Computed values

rSCAN gives MoSi2-type Au2Al [I4/mmm] (-1% biaxial strain in the (001) plane) a near-Fermi-level density of states (DOS, window half-width ≈ 0.2 eV) of 0.219 states/eV per atom and a mean Fermi velocity ⟨v$_F$⟩ of 12.35 10⁵ m/s.

r2SCAN meta-GGA predicts that ordered Mg$_{0.5}$Zn$_{0.5}$O [P$\bar{6}$m2, hexagonal] (uniaxial [1$\bar{1}$00] strain of +1.6%) has a κ$_l$,avg (300 K) of 26.62 W/(m·K), a κ$_{ph}$(300 K) perpendicular to the c axis of 23.33 W/(m·K), a c-axis κ$_{lat}$ at 300 K of 33.20 W/(m·K) and an orientation-averaged phonon thermal conductivity at 300 K for isotopically pure material of 27.63 W/(m·K).

rMS-RPBEl predicts that Rh$_3$Ag$_2$Sb [P$\bar{3}$m1, trigonal] (-2.4% equibiaxial strain in (0001)) has a computed E$_g$ of 0.0 eV.

r2SCAN meta-GGA predicts that Li$_2$AuCuTe$_2$ [P$\bar{6}$m2, hexagonal] has a near-Fermi-level density of states (DOS, window half-width ≈ 0.2 eV) of 0.020 states/eV per atom.

DFT (PBEsol) predicts that YAu$_2$Si$_2$ [I4/mmm, tetragonal] (+2.25% [110]/[001] shear strain) has a lowest q = 0 optical phonon frequency ν$_{opt}$ (minus sign if imaginary) of 52.41 cm^-1.

PBEsol+DMFT gives CoPt$_8$ [I4/mmm, tetragonal] (+0.75% equibiaxial strain in (001)) a max. long-lived d moment (PM state) of 1.811 μ_B and a highest instantaneous on-site magnetic moment of the d electrons of 2.013 μ_B.

LAK gives Ga$_3$P$_2$Sb [P3m1, trigonal] a computed minimum vertical band gap of 0.417 eV. In experiments on Ga3P2Sb (alloy, F-43m), the band gap is 1.7 eV (film, spectroscopic ellipsometry).

B1WC predicts that Cs$_2$Cd$_2$SPo$_2$ [C2/m, monoclinic] (uniaxial [001] strain of +3%) has a computed minimum vertical band gap of 1.765 eV.